According to PET-OMat-S (machine-learned potential), Cd2AsCl (space group P-6m2) (remark: without LO-TO splitting) has a top zone-centre optical mode of 144 cm⁻¹. At the HSE06 level, 2H-aluminum phosphide shows a computed E_g^dir of 3.201 eV. Experiment gives AlP (phase not stated) a smallest direct gap of 3.62 eV (77 K). At the PBE level, KGdIr2Se6 (space group P4/mmm) (+2.4% biaxial strain in the (001) plane) shows a lattice strain perpendicular to the (001) planes of -2.155 %. At the PBEsol level, intermetallic ZnBi (space group Pbca) ((001) biaxial strain, ε = +0.8%) shows a longest center-to-vertex distance in the Bi coordination polyhedron of 3.018 Å and a lattice strain perpendicular to the (001) planes of -0.745 %. According to LDA, Cd2SSe (space group P3m1) (-4.5% biaxial strain in the (0001) plane) has an E_strain of 32.04 meV atom⁻¹ and a mean in-plane stress σ_∥ (positive = tensile) of -4.490 GPa. At the GFN1-xTB (tight binding) level, rutile titanium dioxide (+3.6% [110]/[001] shear strain) shows a CBM effective mass of 1.15 m0. Experiment gives unstrained TiO2 (anatase, I41/amd) an electron mass of 1 m_e (approximate). According to HSE06+D3(BJ), a 2D sheet of ordered Sn0.5Ge0.5Te2 has a computed band gap of 0.00 eV. According to PBE, indium gallium aluminum antimonide (InGa2AlSb4) (space group Cm) (+1.5% axial strain in the [100] direction) has an E_strain of 1.636 meV atom⁻¹ and a uniaxial tensile stress (negative in compression) of 1.130 GPa. According to PBE, Ge2ZrSnO6 (space group Fm-3m) (remark: without LO-TO splitting) has a top zone-centre optical mode of 841 cm⁻¹. According to PBE, indium oxide (In2O3) (space group Pbcn) has a computed band gap of 0.77 eV. Experimentally, In2O3 (bixbyite, Ia-3) has a band gap of 2.7 eV (indirect, from optical absorption, approximate). According to PET-OMat-S (machine-learned potential), ordered NiSi0.75Ge0.25 (space group Pm) ((001) biaxial strain, ε = -2.25%) has a volume per atom of 12.3 Å³/atom. At the PBEsol level, CsK (space group Pm-3m) (remark: doubtful: the differences between the cells may be largely numerical noise or rounding; without LO-TO splitting) shows a top zone-centre optical mode of 54 cm⁻¹. According to WC, germanium dioxide (GeO2) (space group P4_12_12) has a computed band gap of 3.04 eV. Experiment gives GeO2 (amorphous) an optical gap of 5.63 eV. According to PBEsol, bismuth oxyselenide (Bi2O2Se) (space group I4/mmm) (+3% axial strain in the [001] direction) has a volume per atom of 18.6 Å³/atom. Experimentally, unstrained Bi2O2Se (I4/mmm) has a volume of 18.49 Å³/atom (diffraction). At the MS2 level, Zn4TeSeS2 (space group Cm) shows a ΔH_f of -0.62 eV atom⁻¹. According to PET-OMat-S (machine-learned potential), indium lithium selenide (InLi3Se2) (space group Cmme) has a volume per atom of 31.3 Å³/atom. According to HSEsol, rubidium copper aluminum nitride (RbCuAlN2) (space group P-4m2) has a magnetic moment of 0.20 μB per atom. According to PBEsol, ordered CeTe0.5S0.5 (space group P4/mmm) ((100) biaxial strain, ε = -1%) has a volume per atom of 26.1 Å³/atom. At the TPSS level, sphalerite-type cadmium telluride ((110) biaxial strain, ε = +1%) shows an E_strain of 1.332 meV atom⁻¹ and a mean in-plane stress σ_∥ (positive = tensile) of 0.594 GPa. At the WC level, lanthanum zinc aluminum arsenide (LaZn2AlAs) (space group P4/nmm) shows a ΔH_f of -0.45 eV atom⁻¹. According to PET-OMAD-S (machine-learned potential), ordered Ge1.5Si1.5N4 (space group P-6) ((0001) biaxial strain, ε = +2.4%) has an E_strain of 17.85 meV atom⁻¹ and a mean in-plane stress σ_∥ (positive = tensile) of 10.27 GPa. According to PBE, BC2O (space group P222_1) has a computed band gap of 0.00 eV. According to PBE, Sn3GeSi2 (space group Imm2) (remark: doubtful) has a density of states N(E) averaged over approximately E_F ± 0.2 eV of 0.064 states/eV per atom. At the PBE level, Ta3CN2 (space group Amm2) ((001) biaxial strain, ε = -0.5%) shows a density of states N(E) averaged over approximately E_F ± 0.2 eV of 0.219 states/eV per atom, an E_strain of 1.136 meV atom⁻¹ and a mean in-plane stress σ_∥ (positive = tensile) of -3.025 GPa. According to r2SCAN, intermetallic PtHg4 (space group Im-3m) has a cell length a of 6.303 Å, a density of 13.23 g/cm^3 and an average nearest-neighbor distance ⟨d_NN⟩ of 2.729 Å. When it is measured, a = 6.2 Å (diffraction). At the PBEsol level, lithium indium tin oxide (LiInSn2O6) (space group Pmm2) ((001) biaxial strain, ε = -0.5%) shows an E_strain of 0.579 meV atom⁻¹ and a mean in-plane stress σ_∥ (positive = tensile) of -1.108 GPa. At the r2SCAN level, ordered Mg0.25Zn0.75O (space group Pm) ((010) biaxial strain, ε = -0.75%) shows a hole effective mass m_h* harmonically averaged over directions of 0.806 m0, an E_strain of 0.953 meV atom⁻¹ and a mean in-plane stress σ_∥ (positive = tensile) of -1.696 GPa. According to PBEsol, iron manganese carbide (FeMn7C2) (space group P4/mmm) (remark: doubtful) has a total DOS at the Fermi energy of 0.877 states/eV per atom, a near-E_F spin polarization of 57.44 % and a max. atomic spin moment m_s of 2.911 μB. According to SCAN, ordered Mo0.75W0.25Se2 (space group Pmm2) has a computed E_g^dir of 1.163 eV. According to LAK, Si6GeC5 (space group P31m) (remark: doubtful) has a CBM effective mass of 0.33 m0. According to r2SCAN, Y2GeSiO7 (space group Cm) (-1.5% axial strain in the [001] direction) (remark: doubtful) has a hole effective mass m_h* harmonically averaged over directions of 2.568 m0. At the HSE06 level, hafnium tin sulfide (HfSnS4) (space group Imma) shows a computed band gap of 1.11 eV.